Calculated properties

compound; space group; case; method; remark; V/N [Å³/atom]; experimental value
AlZnFe2Co4; P4/mmm; 1 + 1 superlattice; SevenNet-0 (machine-learned potential); -; 11.7; -
Sc2TaNbO8; Cmmm; 2 + 2 superlattice; SevenNet-l3i5+D3(BJ) (machine-learned potential); -; 12.1; -
Ta2TiCN2; Pm; -; PET-OMAD-S (machine-learned potential); -; 11.1; -
KSnSb; P63mc; -; DFT (r2SCAN); -; 36.8; volume = 35.89 Å³/atom (diffraction)
InAlPSb; P3m1; -; DFT-PBEsol; -; 27.2; -
Ag; Fm-3m; -; SCAN; -; 17.0; volume = 16.87 Å³/atom (diffraction)
W2CrMoN4; P-3m1; 1 + 1 superlattice; DFT-PBE; doubtful; 9.8; -
PdPtAu2; P-6m2; 2 + 2 superlattice; EAM (force field); -; 16.0; -
Mo2S2TeSe; P3m1; 1 + 1 superlattice; PBE+D3(BJ); -; 19.3; -
cubic disilver oxide; -; -; DFT (LDA); -; 16.9; volume = 17.98 Å³/atom (diffraction)
HgZnSeS; R3m; 4 + 4 superlattice; DFT-PBE; -; 25.2; -
SrLaGe4; P6/mmm; 2 + 2 superlattice; DFT (LDA); -; 23.4; -